Calculated properties

cubic PdNiSc₂ (Fm-3m) / r2SCAN meta-GGA / mean atomic volume 16.8 Å³ per atom
CrB-type TaB / r2SCAN meta-GGA / mean atomic volume 11.2 Å³ per atom [lab value: volume 11.21 Å³/atom (diffraction)]
triclinic TiIn₂KBr₆ (P-1) / r2SCAN+U+rVV10 / mean atomic volume 33.2 Å³ per atom
orthorhombic Mo₆WV (Cmmm) / r2SCAN meta-GGA / mean atomic volume 15.4 Å³ per atom
TaNiCuAl (F-43m) / r2SCAN meta-GGA / mean atomic volume 13.4 Å³ per atom
orthorhombic PtY₃N (Cmcm) / r2SCAN meta-GGA / mean atomic volume 20.8 Å³ per atom
cubic Fe₂TaSc (Fm-3m) / r2SCAN meta-GGA / mean atomic volume 14.4 Å³ per atom
hollandite KIr4O8 (C2/m) / r2SCAN meta-GGA / mean atomic volume 12.5 Å³ per atom [lab value: KIr4O8 (I4/m): volume 12.23 Å³/atom (110 K, diffraction)]
orthorhombic Ni₅V₃ (Cmmm) / r2SCAN meta-GGA / mean atomic volume 11.3 Å³ per atom
cubic ReTmBa₂O₆ (Fm-3m) / r2SCAN meta-GGA / mean atomic volume 14.4 Å³ per atom
tetragonal Rh₂ScCa (P4/mmm) / r2SCAN meta-GGA / mean atomic volume 18.0 Å³ per atom
K3AgMg2Cl9 (C2/m) / r2SCAN+rVV10 / mean atomic volume 24.7 Å³ per atom
orthorhombic Co₇Nb₂ (Fmmm) / r2SCAN meta-GGA / mean atomic volume 12.2 Å³ per atom
orthorhombic CuAgS (Fddd) / r2SCAN meta-GGA / mean atomic volume 18.8 Å³ per atom [lab value: CuAgS (Pmc21): volume 17.63 Å³/atom (120 K, diffraction)]
BaAgF4 (C2/c) / r2SCAN meta-GGA / mean atomic volume 16.3 Å³ per atom
orthorhombic Mg₃K₂SiP₄ (C222) / r2SCAN meta-GGA / mean atomic volume 24.3 Å³ per atom
tetragonal Fe₄MgGe₆ (I-42m) / r2SCAN meta-GGA / mean atomic volume 15.2 Å³ per atom
monoclinic InAu₂Mg (Pm) / r2SCAN meta-GGA / mean atomic volume 19.6 Å³ per atom
tetragonal AlPd₉Ta₂ (P4/mmm) / r2SCAN meta-GGA / mean atomic volume 15.0 Å³ per atom
rhombohedral MoNbMg₂O₆ (R3) / r2SCAN+U / mean atomic volume 11.1 Å³ per atom
monoclinic Pb₂BaGeCl₈ (P2/m) / r2SCAN+rVV10 / mean atomic volume 28.0 Å³ per atom
triclinic VHfMg₂O₆ (P1) / r2SCAN+U / mean atomic volume 10.6 Å³ per atom
tetragonal GaNbTa₂ (P4/mmm) / r2SCAN meta-GGA / mean atomic volume 17.1 Å³ per atom
tetragonal C₁₄H₁₂O₈Zn₂ (I4₁/a) / r2SCAN+rVV10 / mean atomic volume 9.2 Å³ per atom
orthorhombic Ni₈SiP₂ (Immm) / r2SCAN meta-GGA / mean atomic volume 10.7 Å³ per atom
rhombohedral La₈As₃TeSe₄ (R-3m) / r2SCAN+rVV10 / mean atomic volume 29.3 Å³ per atom
tetragonal Mn₅VTi₂B₂ (P4/mbm) / r2SCAN meta-GGA / mean atomic volume 11.4 Å³ per atom
triclinic NiCu₃Cs₂F₁₀ (P-1) / r2SCAN+U / mean atomic volume 15.3 Å³ per atom
V4Mn2Ga3C3 (C2/c) / r2SCAN meta-GGA / mean atomic volume 11.7 Å³ per atom
tetragonal VMg₃₀CuO₃₂ (P4/mmm) / r2SCAN+U / mean atomic volume 9.3 Å³ per atom
triclinic HgPbHF₆ (P1) / r2SCAN meta-GGA / mean atomic volume 13.9 Å³ per atom
Mg3Pd12Sb (P4/mmm) / r2SCAN meta-GGA / mean atomic volume 15.4 Å³ per atom